DFT (PBE) gives CaF2-type NiSi2 (-1.6% (110) biaxial strain) a volume per atom of 13 Å3/atom. As measured, unstrained NiSi2 (Fm-3m) has a volume of 13.17 Å³/atom (diffraction).
DFT (PBEsol) predicts that Nb3Mo3C4 (space group P4mm, tetragonal) has a volume per atom of 12 Å3/atom.